{"compound": "Cs2ScLuS4", "space_group": "P-3m1, No. 164", "method": "r2SCAN+D3(BJ)-ATM", "low-frequency dielectric constant": 12.5}
{"compound": "VPd2Pt", "space_group": "P4/mmm, No. 123", "system": "-2.4% biaxial strain in the (100) plane, other dimensions held", "method": "HSE06 hybrid DFT", "remark": "without LO-TO splitting", "maximum zone-center phonon frequency (no LO-TO splitting) [cm-1]": 243}
{"compound": "SrSnP", "space_group": "P4/nmm, No. 129", "method": "r2SCAN meta-GGA", "V/N [Å3/atom]": 28.7}
{"compound": "Cd3PbSe4", "space_group": "Pmmm, No. 47", "method": "PET-OMat-S (machine-learned potential)", "heat of formation [eV/atom]": -0.48}
{"compound": "wolframite-type NiMoO4", "space_group": "P2/c", "system": "+2% biaxial strain in the (010) plane, other dimensions held", "measured": "unstrained NiMoO4 (P2/c): highest zone-centre phonon = 852 cm⁻¹ (polycrystal, 295 K, Raman spectroscopy)", "method": "DFT (PBEsol)", "remark": "not the ground state; without LO-TO splitting", "maximum zone-center phonon frequency (no LO-TO splitting) [cm-1]": 762}
{"compound": "HfZrGe2", "space_group": "P4/mmm", "method": "DFT-LDA", "heat of formation [eV/atom]": -0.75}
{"compound": "L12 MnPt3", "system": "+2% biaxial strain in the (111) plane", "method": "LDA (VWN)", "calculated energy band gap [eV]": 0.00}
{"compound": "Cs2KCo3Se6", "space_group": "C2/m, No. 12", "method": "MACE-MPA-0 (machine-learned potential)", "V/N [Å3/atom]": 23.1}
{"compound": "LaSc5O9", "space_group": "Cm", "method": "PET-MAD-S 1.6 (machine-learned potential)", "Γ-point frequency of the computational cell's topmost phonon branch [cm-1]": 668.2}
{"compound": "silver tellurate", "space_group": "Fddd, No. 70", "method": "MACE-MPA-0 (machine-learned potential)", "remark": "doubtful: it relaxed to a cell whose proportions differ from the given one's by over 8%", "modulus of rigidity (Hill average) [GPa]": 10.58, "modulus of elasticity (Hill average) [GPa]": 29.05, "isotropic Poisson ratio (VRH)": 0.373, "isotropic aggregate V_P [km s⁻¹]": 3.019, "polycrystalline shear wave velocity [km s⁻¹]": 1.359, "θ_D from elastic constants [K]": 177.9}
{"compound": "Ta2NbRu", "space_group": "P4/mmm, No. 123", "system": "-0.75% biaxial strain in the (100) plane", "method": "DFT (PBEsol)", "density of states N(E) averaged over approximately E_F ± 0.2 eV [states/eV per atom]": 0.506, "avg. Fermi velocity v_F [10⁵ m/s]": 5.558, "energy relative to the unstrained structure [meV/atom]": 2.004, "average in-plane stress (tensile positive) [GPa]": -2.664}
{"compound": "Na2CaSbH", "space_group": "P4/mmm, No. 123", "method": "DFT (PBEsol)", "V/N [Å3/atom]": 21.2}
{"compound": "ZrTi2N", "space_group": "C2/m, No. 12", "method": "vdW-DF3-opt2", "density of states N(E) averaged over approximately E_F ± 0.4 eV [states/eV per atom]": 0.627}
{"compound": "RbAuTe", "space_group": "P63/mmc, No. 194", "method": "DFT (PBEsol)", "remark": "without LO-TO splitting", "maximum zone-center phonon frequency (no LO-TO splitting) [cm-1]": 118}
{"compound": "Ga2Se2Te", "space_group": "R-3m, No. 166", "system": "-0.5% biaxial strain in the (0001) plane", "method": "HSE06 hybrid DFT", "density of states N(E) averaged over approximately E_F ± 0.2 eV [states/eV per atom]": 0.197}
{"compound": "BaTiN2", "space_group": "I-42d", "method": "DFT (PBEsol)", "heat of formation [eV/atom]": -1.37}
{"compound": "Sr2TiRuO6", "space_group": "I4/m, No. 87", "method": "TM", "remark": "doubtful: it includes the strain energy of another functional's geometry", "heat of formation [eV/atom]": -2.62}
{"compound": "rhombohedral potassium niobate", "space_group": "R3m, No. 160", "measured": "KNbO3 (P4mm): volume = 12.98 Å³/atom (diffraction)", "method": "DFT (PBEsol)", "V/N [Å3/atom]": 12.8}
{"compound": "Sn3Si6C", "space_group": "Imm2", "system": "+2% biaxial strain in the (001) plane", "method": "r2SCAN meta-GGA", "frequency of the lowest Γ-point optical mode (negative values denote imaginary frequencies) [cm-1]": -120.1}
{"compound": "Sc2Cd", "space_group": "P63/mmc, No. 194", "method": "vdW-DF-cx", "frequency of the lowest Γ-point optical mode (negative values denote imaginary frequencies) [cm-1]": 77.54}
{"compound": "Sc4As3S", "space_group": "Cmmm", "system": "-1% biaxial strain in the (001) plane", "method": "PET-MAD-S 1.6 (machine-learned potential)", "energy relative to the unstrained structure [meV/atom]": 2.159, "average in-plane stress (tensile positive) [GPa]": -1.801}
{"compound": "AlBiCl6", "space_group": "P312, No. 149", "measured": "AlBiCl6 (P21/c): volume = 29.79 Å³/atom (diffraction)", "method": "HSE06+D3", "V/N [Å3/atom]": 28.3}
{"compound": "Ta3IrGa5", "space_group": "P-62m, No. 189", "method": "r2SCAN meta-GGA", "crystallographic density D_x [g/cm3]": 12.71, "mean nearest-neighbour distance [angstrom]": 2.554, "a [angstrom]": 6.548, "c-axis length [angstrom]": 3.813, "mean Ta-site bond distance (CN = 15) [angstrom]": 3.020}
{"compound": "MgZn2WN4", "space_group": "I-42m", "method": "DFT (PBEsol)", "heat of formation [eV/atom]": -0.53}